{"compound": "Hf2SSe3", "space_group": "P3m1", "method": "HSE", "computed E_gap [eV]": 0.95, "measured": "Hf2SSe3 (alloy, P-3m1): band gap = 1.35 eV (300 K, optical absorption edge)"}
{"compound": "TiCuAl2", "space_group": "R3m", "method": "r²SCAN", "density of states within about 0.2 eV of the Fermi energy [states/eV per atom]": 0.553, "⟨v_F⟩ [10⁵ m/s]": 3.211}